Calculated properties

crystal & space group & system & functional & remark & result & measured \\
\hline
BiAsO4 & P-4m2 & on the lattice of BiVO4 & DFT-PBE & - & electronic DOS in a window of about ±0.2 eV centered on the Fermi energy 0.487 states/eV per atom & - \\
NiPt & P-3m1 & - & DFT-r2SCAN & - & electronic DOS in a window of about ±0.2 eV centered on the Fermi energy 1.041 states/eV per atom; Fermi-surface average of v_F 3.470 10⁵ m/s; spin polarization near the Fermi level -64.06 %; maximum local spin moment 0.965 μB & Ni0.5Pt0.5 (alloy, Fm-3m): ordered moment 0.28 μB (for Ni, magnetic diffuse neutron scattering) \\
InCo2Zr2 & P4/mbm & +3% uniaxial strain along [100] & DFT-PBEsol & doubtful: the k-mesh, or the interpolation on it, may be too coarse & electronic DOS in a window of about ±0.2 eV centered on the Fermi energy 0.895 states/eV per atom & - \\
WTiSi4 & Amm2 & -3.6% biaxial strain in the (001) plane, other dimensions held & DFT-PBEsol & - & electronic DOS in a window of about ±0.2 eV centered on the Fermi energy 0.530 states/eV per atom; elastic strain energy 49.20 meV per atom; half-trace of the in-plane stress tensor (compression negative) -16.84 GPa & - \\
rocksalt ScSb & Fm-3m & +2% uniaxial strain along [001], other dimensions held & DFT-PBE & - & electronic DOS in a window of about ±0.2 eV centered on the Fermi energy 0.181 states/eV per atom; Fermi-surface average of v_F 6.868 10⁵ m/s & - \\
AlLa3 & Pm-3m & - & DFT-r2SCAN & - & electronic DOS in a window of about ±0.2 eV centered on the Fermi energy 1.250 states/eV per atom; Fermi-surface average of v_F 3.361 10⁵ m/s & - \\
PdO2 & P4_2/mnm & - & DFT-r2SCAN & - & electronic DOS in a window of about ±0.2 eV centered on the Fermi energy 0.685 states/eV per atom & - \\
Co3Fe & Pmmm & - & DFT-PBE & - & electronic DOS in a window of about ±0.2 eV centered on the Fermi energy 0.952 states/eV per atom; Fermi-surface average of v_F 3.169 10⁵ m/s; spin polarization near the Fermi level -56.17 %; maximum local spin moment 2.493 μB & - \\
VTiO4 & Cmmm & - & DFT-r2SCAN & - & electronic DOS in a window of about ±0.2 eV centered on the Fermi energy 0.446 states/eV per atom; spin polarization near the Fermi level 100 %; maximum local spin moment 1.015 μB & - \\
In3AgAu & C2 & on the lattice of AuAgSn3 & DFT-PBE & doubtful & electronic DOS in a window of about ±0.2 eV centered on the Fermi energy 0.451 states/eV per atom & - \\
L12 AlZr3 & - & - & DFT-PBE & - & electronic DOS in a window of about ±0.2 eV centered on the Fermi energy 0.726 states/eV per atom; polycrystalline shear modulus in the Voigt-Reuss-Hill approximation 55.77 GPa; modulus of elasticity (Hill average) 141.1 GPa; c11 148.3 GPa; c12 75.65 GPa; c44 74.36 GPa & Young's modulus 135 GPa (L1_2) \\
NiFeB8 & C2/m & - & DFT-PBEsol & - & electronic DOS in a window of about ±0.2 eV centered on the Fermi energy 0.457 states/eV per atom; spin polarization near the Fermi level -20.38 %; maximum local spin moment 0.428 μB & - \\
Ni & - & -1.5% biaxial strain in the (001) plane & DFT-PBE & - & electronic DOS in a window of about ±0.2 eV centered on the Fermi energy 1.675 states/eV per atom; Fermi-surface average of v_F 2.800 10⁵ m/s; spin polarization near the Fermi level -79.88 %; maximum local spin moment 0.660 μB; elastic strain energy 4.486 meV per atom; half-trace of the in-plane stress tensor (compression negative) -4.259 GPa & unstrained Ni (Fm-3m): ordered moment 0.6 μB (for Ni, reduced to saturation at 0 K) \\
PtCoGeSi & P4mm & - & LAK & - & electronic DOS in a window of about ±0.2 eV centered on the Fermi energy 0.590 states/eV per atom; Fermi-surface average of v_F 3.332 10⁵ m/s & - \\
TiHfCN & R3m & - & DFT-PBEsol & - & electronic DOS in a window of about ±0.2 eV centered on the Fermi energy 0.295 states/eV per atom; Fermi-surface average of v_F 6.683 10⁵ m/s & - \\
NiFeMn & P3m1 & +3.6% shear strain between [0001] and [1-100] & vdW-DF-cx & - & electronic DOS in a window of about ±0.2 eV centered on the Fermi energy 1.316 states/eV per atom; Fermi-surface average of v_F 2.738 10⁵ m/s & - \\
NaCl-type SmO & - & - & LAK & - & electronic DOS in a window of about ±0.2 eV centered on the Fermi energy 0.945 states/eV per atom; Fermi-surface average of v_F 1.362 10⁵ m/s; spin polarization near the Fermi level 86.59 %; maximum local spin moment 5.433 μB & - \\
Ru3NaSi2 & P6/mmm & - & DFT-PBE & - & electronic DOS in a window of about ±0.2 eV centered on the Fermi energy 0.956 states/eV per atom; spin polarization near the Fermi level -8.38 %; maximum local spin moment 0.509 μB & - \\
VTa2C3 & Immm & +1.2% biaxial strain in the (001) plane & DFT-PBE & - & electronic DOS in a window of about ±0.2 eV centered on the Fermi energy 0.462 states/eV per atom; elastic strain energy 5.550 meV per atom; half-trace of the in-plane stress tensor (compression negative) 7.460 GPa & - \\
WC-type VN & P-6m2 & - & PW91 & doubtful & electronic DOS in a window of about ±0.2 eV centered on the Fermi energy 0.155 states/eV per atom & - \\
NbWSe4 & P-6m2 & -4.5% uniaxial strain along [1-100] & rVV10 & - & electronic DOS in a window of about ±0.2 eV centered on the Fermi energy 0.499 states/eV per atom; elastic strain energy 20.14 meV per atom; σ_uniaxial (tensile > 0) -6.440 GPa & - \\
SnHfSr2Se6 & P4/mmm & at 2.5 GPa & DFT-PBEsol & - & electronic DOS in a window of about ±0.2 eV centered on the Fermi energy 0.350 states/eV per atom & - \\
RuFe & P4/nmm & - & DFT-PBEsol & - & electronic DOS in a window of about ±0.2 eV centered on the Fermi energy 1.034 states/eV per atom; spin polarization near the Fermi level 0.08 %; maximum local spin moment 2.368 μB & - \\
B2 ScMg & Pm-3m & - & optB88-vdW & - & electronic DOS in a window of about ±0.2 eV centered on the Fermi energy 1.255 states/eV per atom; Fermi-surface average of v_F 2.968 10⁵ m/s & - \\
ZrHfN2 & P-6m2 & +0.8% biaxial strain in the (0001) plane & DFT (LDA) & - & electronic DOS in a window of about ±0.2 eV centered on the Fermi energy 0.247 states/eV per atom; elastic strain energy 2.645 meV per atom; half-trace of the in-plane stress tensor (compression negative) 5.072 GPa & - \\
CdSe & Fm-3m & +1.2% uniaxial strain along [111] & DFT-PBEsol & doubtful & electronic DOS in a window of about ±0.2 eV centered on the Fermi energy 0.169 states/eV per atom & - \\
TaVSe5 & I4mm & - & DFT-PBE & - & electronic DOS in a window of about ±0.2 eV centered on the Fermi energy 0.568 states/eV per atom; spin polarization near the Fermi level 37.46 %; maximum local spin moment 0.933 μB & - \\
NiSi2 & Fm-3m & - & LAK & - & electronic DOS in a window of about ±0.2 eV centered on the Fermi energy 0.271 states/eV per atom; Fermi-surface average of v_F 6.670 10⁵ m/s & - \\
Ti3Hf & P-6m2 & on the lattice of HfZr3 & DFT-PBEsol & - & electronic DOS in a window of about ±0.2 eV centered on the Fermi energy 1.312 states/eV per atom; Fermi-surface average of v_F 2.232 10⁵ m/s & - \\
ReTaS3Se & P3m1 & - & DFT-PBEsol & - & electronic DOS in a window of about ±0.2 eV centered on the Fermi energy 0.720 states/eV per atom; spin polarization near the Fermi level 6.23 %; maximum local spin moment 0.111 μB & - \\
PbSiCSn & P3m1 & - & DFT-PBE & - & electronic DOS in a window of about ±0.2 eV centered on the Fermi energy 0.327 states/eV per atom & - \\
Au3Pd & Pm-3m & on the lattice of NiAu3 & DFT (LDA) & - & electronic DOS in a window of about ±0.2 eV centered on the Fermi energy 0.325 states/eV per atom & - \\